First-principles data

Q: What does PET-OMat-S (machine-learned potential) give for Sc3Zr3VBi2 (P-62m)?
A: The bulk modulus is 76 GPa.

Task: estimate the rVV10 result for FePdP (P4/nmm).
Answer: bulk modulus 159 GPa

Q: What does PET-MAD-S 1.6 (machine-learned potential) give for TiIrRhGa (I-4m2)?
A: The bulk modulus is 203 GPa.

Q: What does SevenNet-l3i5 (machine-learned potential) give for Cr3AlN2 (P63/mmc)?
A: The bulk modulus is 111 GPa.

Task: estimate the PBEsol result for CsHAs2MoO9 (P21/c).
Answer: bulk modulus 16 GPa

Task: estimate the PET-OMAD-S (machine-learned potential) result for Cu7Cd (Fm-3m) (lattice fixed to that of Cu7In).
Answer: bulk modulus 129 GPa

Task: estimate the MACE-MPA-0 (machine-learned potential) result for Y4AuZn (P4/mmm).
Answer: bulk modulus 53 GPa

Q: What does PET-OMat-S (machine-learned potential) give for Mg2Mn2S3Se (R-3m) (remark: not the ground state)?
A: The bulk modulus is 66 GPa.

Task: estimate the PET-MAD-S 1.6 (machine-learned potential) result for Ta2Si2CGe3 (Cmm2).
Answer: bulk modulus 128 GPa

Task: estimate the PBEsol result for Ti2FeIr2PdZn2 (P-4m2).
Answer: bulk modulus 220 GPa

Task: estimate the rev-vdW-DF2 result for B2 VRu.
Answer: bulk modulus 265 GPa

Task: estimate the BEEF-vdW result for Cs2SnBr4I2 (I4/mmm).
Answer: bulk modulus 9 GPa

Q: What does MACE-MPA-0 (machine-learned potential) give for Cu2CrSiSe4 (Pmn2_1)?
A: The bulk modulus is 60 GPa.

Task: estimate the PBEsol result for Hf4Ru5Li (P4/mmm) (on the lattice of Hf4Ru5Zn).
Answer: bulk modulus 175 GPa

Task: estimate the PET-MAD-S 1.6 (machine-learned potential) result for RaSb2O6 (P-31m).
Answer: bulk modulus 87 GPa

Q: What does PET-OMat-S (machine-learned potential) give for Hf4Ru8SnGe3 (Pm-3m)?
A: The bulk modulus is 205 GPa.

When ZrN (Fm-3m) is measured, the bulk modulus is 248 GPa.
Task: estimate the PBEsol result for cubic ZrN.
Answer: bulk modulus 271 GPa

Task: estimate the BEEF-vdW result for YPt2Ni (P4/mmm).
Answer: bulk modulus 142 GPa

Q: What does MACE-MPA-0 (machine-learned potential) give for Pd9Ni2Te (P4/mmm)?
A: The bulk modulus is 145 GPa.

Q: What does PBEsol give for Sr2Ga2Bi (Cmmm)?
A: The bulk modulus is 38 GPa.

Q: What does EAM (force field) give for TiMo3W2PtCu (Pm)?
A: The bulk modulus is 239 GPa.

Task: estimate the SevenNet-0 (machine-learned potential) result for V6WSi (Pm-3).
Answer: bulk modulus 206 GPa

Q: What does PET-OMAD-S (machine-learned potential) give for ZrTa3Pt2Ge4 (P1) (P1 configuration, 50% heteroatomic pairs)?
A: The bulk modulus is 178 GPa.

Q: What does r2SCAN give for Ti2MnIr2NiAl2 (P-4m2)?
A: The bulk modulus is 220 GPa.

In the lab, InSb (zincblende, F-43m) shows a bulk modulus of 47.4 GPa.
Task: estimate the BEEF-vdW result for InSb (R-3m).
Answer: bulk modulus 41 GPa

Task: estimate the r2SCAN result for LiHg2TlTe4 (I-42m).
Answer: bulk modulus 31 GPa

Q: What does PET-OMat-S (machine-learned potential) give for LaGe2BiO6 (R-3m)?
A: The bulk modulus is 62 GPa.

Task: estimate the r2SCAN result for AlB2-type YB2.
Answer: bulk modulus 167 GPa

Q: What does PET-OMat-S (machine-learned potential) give for MnB (I4_1/amd)?
A: The bulk modulus is 243 GPa.

Task: estimate the MACE-MPA-0 (machine-learned potential) result for Bi3O4I (P4/mmm).
Answer: bulk modulus 56 GPa

Q: What does EAM (force field) give for NiPd5 (C2/m)?
A: The bulk modulus is 190 GPa.

Task: estimate the HSE06 result for LiAgScAlS4 (I-4) (lattice fixed to that of LiAgAlGaS4).
Answer: bulk modulus 63 GPa